How well do first-principles methods describe NaEuAsS4 (Ama2)?

Volume: calculated: GGA-PBE 24.46 Å³/atom; r²SCAN 24.08 Å³/atom | lab: 24.06 Å³/atom (100 K, diffraction)